Compound  Space group  Case  Method  Remark  Result  experiment
Sc$_{2}$LiCu$_{2}$  #139  in the Sc$_{2}$PtCu$_{2}$ lattice  MACE-MPA-0 (machine-learned potential)  -  G$_{H}$ 30.61 GPa; isotropic Young's modulus in the Voigt–Reuss–Hill (VRH) scheme 80.57 GPa; elastic constant C$_{11}$ 101.5 GPa; elastic constant C$_{12}$ 64.03 GPa; elastic constant C$_{13}$ 58.36 GPa; elastic constant C$_{33}$ 93.84 GPa  -
V$_{9}$Re$_{4}$  #166  -  PET-OMat-S (machine-learned potential)  -  G$_{H}$ 71.26 GPa; isotropic Young's modulus in the Voigt–Reuss–Hill (VRH) scheme 193.8 GPa; elastic constant C$_{11}$ 340.8 GPa; elastic constant C$_{12}$ 171.3 GPa; elastic constant C$_{13}$ 180.1 GPa; elastic constant C$_{33}$ 333.2 GPa  -
Fe$_{5}$Ga  #12  ferromagnetic  LDA  -  ΔH$_{f}$ -0.1 eV per atom  -
hexagonal K2ZrF6  #189  on the lattice of K2UF6  r²SCAN  -  bulk modulus B 32 GPa  -
triclinic RuLaCa2O6  P-1  -  M05-2X  -  largest atomic spin magnetic moment 2.420 μB  -
Mg$_{2}$Hg$_{4}$SSe$_{5}$  #156  -  r²SCAN  -  ΔH$_{f}$ -0.6 eV per atom  -
Hf2FePtSb2  I-42d  +2.4% biaxial strain in the (001) plane, other dimensions held  r2SCAN+rVV10  doubtful  effective mass of electrons 2.79 m_0  -
MoPd  #166  -  r²SCAN  -  average DOS within approximately ±0.2 eV of the Fermi level 0.999 states/eV per atom; Fermi-surface average of v$_{F}$ 5.629 10⁵ m/s; energy relative to the Pmma phase 128.8 meV atom⁻¹  -
Si$_{3}$TeO$_{8}$  #5  -  MACE-MPA-0 (machine-learned potential)  without LO-TO splitting  maximum zone-center phonon frequency (no LO-TO splitting) 1124 cm⁻¹  -
FeAl5  P-62m  -  PBEsol  -  volume per atom 14 Å^3/atom  -
ReFeCoGe  #216  -  WC  -  average DOS within approximately ±0.2 eV of the Fermi level 0.893 states/eV per atom; Fermi-surface average of v$_{F}$ 2.314 10⁵ m/s; spin polarisation of the electronic states near the Fermi level 16.61 %; largest atomic spin magnetic moment 1.588 μB  -
Ta$_{5}$AgIn$_{4}$  #123  -  r²SCAN  -  R at 589 nm 52.33 %; real refractive index (589 nm) 2.576; imaginary refractive index (589 nm) 2.971; real refractive index (193 nm) 1.977; imaginary refractive index (193 nm) 2.685  -
C$_{5}$H$_{5}$NO  #92  at 6 GPa  r2SCAN+rVV10  -  calculated smallest valence-to-conduction band gap at the same k-point 3.375 eV  -
SrGa$_{2}$ (strontium digallide)  #191  +3% [1$\bar{1}$00] uniaxial strain  r²SCAN  -  a-axis lattice constant 4.400 Å; unit-cell edge length c 4.763 Å; D$_{calc}$ 4.804 g/cm³; average nearest-neighbor distance ⟨d$_{NN}$⟩ 2.820 Å; smallest first-neighbour distance of strontium 3.448 Å; d$_{max}$ from Sr to its first coordination shell 3.503 Å  unstrained SrGa2 (AlB2 type, P6/mmm): a = 4.345 Å
Cr$_{2}$InTaO$_{6}$  #146  -  HSE06  doubtful: this method may have relaxed the cell to another structure than the given one  volume per atom 12 Å^3/atom  -
Na$_{3}$SbTe$_{4}$  #65  -  r²SCAN  -  calculated band gap 0.0 eV  -
Sc$_{3}$SnN$_{2}$  #194  -  HSE06  -  elastic constant C$_{33}$ 284.6 GPa; elastic constant C$_{44}$ 96.61 GPa; ν$_{H}$ 0.205; longitudinal sound speed in the polycrystalline material 7.321 km/s; speed of sound (shear waves, polycrystal) 4.457 km/s; θ$_{D}$ from the mean sound velocity 595.9 K  -
LuGaO$_{3}$  #74  -  PBEsol  doubtful  reciprocal of the direction-averaged inverse hole effective mass 1.337 m_0  -
MnFe5CoGe  P2/m  -  PBEsol  doubtful: the average over energy may be far from the value at the Fermi level itself, and can even change the other way  average DOS within approximately ±0.4 eV of the Fermi level 1.022 states/eV per atom  -
Ga$_{5}$N$_{3}$P$_{2}$  #160  -1.5% (0001) biaxial strain  r²SCAN  -  average DOS within approximately ±0.2 eV of the Fermi level 0.044 states/eV per atom; strain energy per atom 5.864 meV atom⁻¹; half-trace of the in-plane stress tensor (compression negative) -4.310 GPa  -
Hf$_{4}$SnS$_{3}$Se$_{7}$  #156  +0.8% [1$\bar{1}$00] uniaxial strain  HSE06+D3  -  volume per atom 25 Å^3/atom  -
CTe2  Pa-3  -  HSE06+D3  -  G$_{H}$ 1.85 GPa; isotropic Young's modulus in the Voigt–Reuss–Hill (VRH) scheme 4.69 GPa; elastic constant C$_{11}$ 5.02 GPa; elastic constant C$_{12}$ 2.46 GPa; elastic constant C$_{44}$ 2.38 GPa; ν$_{H}$ 0.264  -
RuNiPtTi  #216  -  optB88-vdW+SOC  -  average DOS within approximately ±0.2 eV of the Fermi level 1.450 states/eV per atom; largest atomic spin magnetic moment 0.395 μB; maximum magnitude of the site-projected orbital moment 0.025 μB  -
ordered CdS$_{0.25}$Se$_{0.5}$Te$_{0.25}$  #115  -  LDA  doubtful: the gap is so narrow that the bands may be inverted  effective mass of electrons 0.04 m_0  -
AuS (gold monosulfide)  #225  -  LDA  -  volume per atom 17 Å^3/atom  -
ordered Mg$_{0.25}$Cd$_{0.75}$Se$_{0.75}$Te$_{0.25}$  #156  -  PBEsol  without LO-TO splitting  maximum zone-center phonon frequency (no LO-TO splitting) 281 cm⁻¹  -
MnPdNiGa  I-4m2  -1% biaxial strain in the (001) plane  SCAN  -  magnetization M 1.1 Bohr magnetons per atom  -
ordered Ga$_{0.2}$Al$_{0.8}$As  #119  +1% [110] uniaxial strain  HSE06  -  a-axis lattice constant 4.027 Å; unit-cell edge length c 28.28 Å; D$_{calc}$ 4.000 g/cm³; average nearest-neighbor distance ⟨d$_{NN}$⟩ 2.459 Å; smallest first-neighbour distance of gallium 2.464 Å; d$_{max}$ from Ga to its first coordination shell 2.464 Å  -
AgTlO$_{2}$  #166  -  BLYP  -  ΔH$_{f}$ -0.5 eV per atom  -
ordered Ta$_{3}$W$_{0.5}$Mo$_{0.5}$  #47  -  TASK  -  average DOS within approximately ±0.4 eV of the Fermi level 0.995 states/eV per atom  -
beta-FeB  Pnma  -  r²SCAN  -  bulk modulus B 228 GPa  bulk modulus 248 GPa (powder, X-ray diffraction in a diamond anvil cell to 24 GPa)
Sr$_{2}$FeCuP$_{2}$  #187  -  MS0  not the ground state; doubtful: the cell isn't fully relaxed  volume per atom 21 Å^3/atom  -